Computed values

Formula & Space group & Case & experimental value & Method & Average volume per atom [Å³/atom] \\
\hline
AlNbO$_4$ & P2$_1$/c & - & - & PBEsol & 10.3 \\
TaNi$_5$ & F$\bar{4}$3m & -1.2% uniaxial strain parallel to [111] & - & PBEsol & 11.4 \\
Zr$_2$CSb & P6$_3$/mmc & - & - & r2SCAN & 18.0 \\
HfMoV$_4$ & F$\bar{4}$3m & - & - & LDA & 14.3 \\
ScPdAu$_4$ & C2/m & - & - & TM & 16.9 \\
LiSb$_3$O$_4$Cl$_2$ & Amm2 & - & - & SevenNet-l3i5+D3(BJ) (machine-learned potential) & 16.1 \\
CoNi2Ga3 & P4/mmm & at 6 GPa & - & r2SCAN+rVV10 & 11.3 \\
V5Ru & Cmmm & +0.75% biaxial strain in the (100) plane & - & r2SCAN & 13.2 \\
YMnIrGe$_2$ & F222 & - & - & r2SCAN & 17.5 \\
rhombohedral graphite (C) & R$\bar{3}$m & at p = 3 GPa & C (R-3m) at ambient pressure: volume 8.74 Å³/atom (diffraction) & GFN1-xTB (tight binding) & 7.9 \\
Pt$_2$CdGa & P4/mmm & - & - & PET-OMat-S (machine-learned potential) & 16.4 \\
Hf2V3Cu & R-3m & - & - & r2SCAN & 15.8 \\
Sn$_2$PbSi & R3m & - & - & PET-OMAD-S (machine-learned potential) & 32.0 \\
MgZn$_2$O$_3$ & Cmc2$_1$ & - & - & PBEsol & 11.8 \\
CaLaZn & I4mm & - & - & r2SCAN & 30.7 \\
MgAgCl$_3$ & R$\bar{3}$ & +3% biaxial strain parallel to (0001) & - & r2SCAN & 22.8 \\